SnGe2Te3 (I4/mmm) by HSE06@PBE -> calculated lowest direct band-gap energy E<sub>dir</sub> 0.379 eV
TiSn3S4Se4 (C2/m), +2.4% uniaxial strain along [001] by GGA-PBEsol (remark: doubtful: the gap is so narrow that the bands may be crossed or inverted) -> calculated lowest direct band-gap energy E<sub>dir</sub> 0.147 eV
LiLaSb2O7 (I-4m2) by revPBE -> calculated lowest direct band-gap energy E<sub>dir</sub> 0.289 eV
Cd<sub>3</sub>ZnSe<sub>4</sub> (Pm), uniaxially strained by +2.4% along [100] by HSE06@PBE -> calculated lowest direct band-gap energy E<sub>dir</sub> 1.392 eV
Ti2CO2 (I-4m2), on the lattice of Ge2CO2 by LDA+U -> calculated lowest direct band-gap energy E<sub>dir</sub> 1.060 eV
K4PCl (P-6m2) by GGA-PBE -> calculated lowest direct band-gap energy E<sub>dir</sub> 0.349 eV
ScGa<sub>2</sub>BP<sub>4</sub> (Pm), 8 GPa by PBE0 -> calculated lowest direct band-gap energy E<sub>dir</sub> 2.195 eV
10H-SiC (P3m1), +3.6% biaxial strain in the (0001) plane by HSE06@PBE -> calculated lowest direct band-gap energy E<sub>dir</sub> 4.055 eV; vs measured: unstrained SiC (3C, F-43m): smallest direct gap 6.0 eV (298 K)
InGa<sub>2</sub>N<sub>3</sub> (P3m1), under biaxial strain of +3% in the (0001) plane, other dimensions fixed by GLLB-SC -> calculated lowest direct band-gap energy E<sub>dir</sub> 0.979 eV
TiO<sub>2</sub> (titanium(IV) oxide) (P6<sub>3</sub>/mmc) by GGA-PBEsol -> calculated lowest direct band-gap energy E<sub>dir</sub> 3.301 eV; vs measured: TiO2 (anatase, I41/amd): smallest direct gap 3.5 eV
cubic perovskite potassium metaniobate, (001) biaxial strain, ε = -2% by GGA-PBEsol -> calculated lowest direct band-gap energy E<sub>dir</sub> 2.184 eV
chalcopyrite zinc tin antimonide, 4 GPa by r2SCANh -> calculated lowest direct band-gap energy E<sub>dir</sub> 0.991 eV; vs measured: ZnSnSb2 (chalcopyrite, I-42d) at ambient pressure: band gap 0.4 eV
cubic zirconium(IV) oxide by GW (G0W0@PBE) -> calculated lowest direct band-gap energy E<sub>dir</sub> 5.057 eV; vs measured: ZrO2 (monoclinic, P21/c): smallest direct gap 5.3 eV (electron energy loss spectroscopy)
zincblende indium monophosphide (F-43m), (001) biaxial strain, ε = +2.4% by GW (G0W0@LDA) -> calculated lowest direct band-gap energy E<sub>dir</sub> 0.961 eV; vs measured: unstrained InP (zincblende, F-43m): band gap 1.34 eV (300 K, direct)
SbSBr (antimony sulfide bromide) (Pnma) by HSE06@PBE -> calculated lowest direct band-gap energy E<sub>dir</sub> 2.543 eV; vs measured: band gap 2.22 eV (SbSI type)
AgInAsCl (P3m1), +2% biaxial strain in the (0001) plane by GW (G0W0@PBE) -> calculated lowest direct band-gap energy E<sub>dir</sub> 0.794 eV